First-principles data

Calculations on FeCoMn2 in F-43m with DFT (PBE) yield a volume of 11.4 Å³ per atom.
Calculations on Rh1 Ru1 Zn2 in Fm-3m with DFT (PBE) yield a volume of 13.8 Å³ per atom.
Calculations on Cs2 Nb1 O6 Ta1 in Pmm2 with r2SCAN meta-GGA yield a volume of 18.1 Å³ per atom.
Calculations on Mo1 S8 W3 in P-6m2 (under uniaxial strain of +2.4% in the [0001] direction) with PBE+D3(BJ) yield a volume of 17.8 Å³ per atom.
Calculations on Hf4CP4 in I4/mmm (-3.6% biaxial strain in the (001) plane) with DFT (PBEsol) yield a volume of 22.6 Å³ per atom.
With DFT (PBE), we obtain for Mg2 S2 Se1 Te1 Zn2 in P1 (-1% (001) biaxial strain) a volume of 24.5 Å³ per atom.
Calculations on C1 Ge2 Si2 Sn1 in P3m1 with WC yield a volume of 19.8 Å³ per atom.
Calculations on B-Ta2O5 in C2/c (under 4 GPa pressure) with vdW-DF-cx yield a volume of 11.5 Å³ per atom. As measured, Ta2O5 (Pmmm) at ambient pressure has a volume of 12.73 Å³/atom (diffraction).
With DFT (PBE), we obtain for B4 Mn1 in Pnnm (AFM stacking of FM (110) layers) a volume of 7.3 Å³ per atom. Measurements on B4 Mn1 (C2/m) find a volume of 7.33 Å³/atom (diffraction).
With DFT (PBE), we obtain for C3 Nb1 Ta1 W1 in P-6 a volume of 11.8 Å³ per atom.
With r²SCAN+D3(BJ), we obtain for orthorhombic Ba2SiO4 in Pnma (at 1.5 GPa) a volume of 15.5 Å³ per atom. As measured, Ba2SiO4 (Pnma) at ambient pressure has a volume of 15.84 Å³/atom (diffraction).
Calculations on I1 Mg1 P1 Zn1 in P3m1 with DFT (PBEsol) yield a volume of 27.8 Å³ per atom.
With SevenNet-0 (machine-learned potential), we obtain for Ni1 Pt1 Si1 in F-43m a volume of 14.2 Å³ per atom.
With DFT (PBE), we obtain for Hf2 K1 Se6 Y1 in Amm2 a volume of 28.7 Å³ per atom.
With DFT (PBEsol), we obtain for Co3 Fe1 Mn1 Ni3 in R-3m a volume of 10.6 Å³ per atom.
Calculations on Mg3 O5 Zn2 in R-3m (-3% (0001) biaxial strain) with DFT (PBE) yield a volume of 9.4 Å³ per atom.
With DFT (PBEsol), we obtain for InGa2As2Sb in Imm2 a volume of 26.3 Å³ per atom.
Calculations on Ag1 Ga1 H6 K2 in Fm-3m with MACE-MPA-0 (machine-learned potential) yield a volume of 12.4 Å³ per atom.
Calculations on Mo1 S8 Sn2 W1 in Pmm2 (under uniaxial strain of -1.5% in the [100] direction) with PBE+D3(BJ) yield a volume of 19.3 Å³ per atom.
Calculations on B1 MgO with DFT-LDA yield a volume of 9.2 Å³ per atom. Measurements on it find a volume of 9.35 Å³/atom (300 K, diffraction).
Calculations on LuBi2N3 in Immm with DFT (PBE) yield a volume of 16.0 Å³ per atom.
With SevenNet-l3i5 (machine-learned potential), we obtain for AuInSbCl in R3m (at 1.5 GPa) (remark: doubtful: it relaxed to a cell whose proportions differ from the given one's by over 8%) a volume of 26.2 Å³ per atom.
Calculations on O6 Sc1 Ti2 Y1 in P3m1 (under 6 GPa pressure) with DFT (PBE) yield a volume of 11.0 Å³ per atom.
With DFT (PBE), we obtain for Co1 Ru7 in Pmmm (+1.6% (001) biaxial strain) a volume of 13.8 Å³ per atom.
Calculations on ZrW3Si2Ge2 in Pmm2 with DFT (PBEsol) yield a volume of 15.8 Å³ per atom.
Calculations on Al1 Bi1 Ga1 P1 in Pmm2 with r²SCAN+rVV10 yield a volume of 25.4 Å³ per atom.
Calculations on CsCl-type PdIn (under 9 GPa pressure) with DFT (PBEsol) yield a volume of 16.2 Å³ per atom.
Calculations on C2 Ge1 Si3 in P3m1 (under 10 GPa pressure) with GFN1-xTB (tight binding) yield a volume of 13.8 Å³ per atom.
With PET-OMat-S (machine-learned potential), we obtain for C1 O2 in P42/mnm a volume of 10.8 Å³ per atom. When C1 O2 (Pa-3) is measured, the volume is 14.82 Å³/atom (150 K, diffraction).
Calculations on Ag1 Cs4 Li1 O8 V2 in Cm (under uniaxial strain of +3% in the [100] direction) with DFT (PBEsol) yield a volume of 19.5 Å³ per atom.
Calculations on Hf3Se4Te2 in P-3m1 with rev-vdW-DF2 yield a volume of 26.5 Å³ per atom.
Calculations on Au1 Co1 Nb1 Y1 in Amm2 with DFT (PBEsol) yield a volume of 18.2 Å³ per atom.